{"compound": "tetragonal NaRbHI (1 1 0)", "space_group": "P4mm", "system": "12.3 Å film", "method": "PBE", "computed smallest direct gap [eV]": 3.258}
{"compound": "rhombohedral In2AsSb (11-20)", "space_group": "R3m", "system": "6.7 Å film", "experiment": "InAs0.50Sb0.50 (alloy, zinc blende, F-43m): band gap = 0.11 eV (film, 5 K, magneto-infrared transmission)", "method": "PBEsol", "computed smallest direct gap [eV]": 0.601}
{"compound": "cubic LaOF (1 1 0)", "space_group": "F-43m", "system": "4.1 Å film", "method": "HSE06@PBE", "computed smallest direct gap [eV]": 5.730}
{"compound": "Sb2SSeTe", "space_group": "P21/m", "system": "(010) surface, 8.1 Å film", "method": "HSEsol", "computed smallest direct gap [eV]": 1.942}
{"compound": "rhombohedral In2Ga3P5 (indium gallium phosphide)", "space_group": "R3m", "system": "(11-20) surface, 7.9 Å film", "experiment": "Ga0.6In0.4P (alloy, F-43m): optical gap = 1.85 eV (continuous film 3-3.5 nm thick on GaP(111), ion-implanted and annealed, light absorption edge extrapolation)", "method": "LDA", "computed smallest direct gap [eV]": 1.590}
{"compound": "phenacite-type Ge3N4 (0001)", "system": "4.7 Å film", "method": "HSE06@PBE", "computed smallest direct gap [eV]": 1.276}
{"compound": "trigonal InAl3N4 (indium aluminum nitride)", "space_group": "P3m1", "system": "(11-20) surface, 8.0 Å film", "method": "LDA", "computed smallest direct gap [eV]": 1.433}
{"compound": "monoclinic Ga2In2SSe3", "space_group": "Cm", "system": "sheet, 2 layers", "method": "HSE06@PBE", "computed smallest direct gap [eV]": 1.930}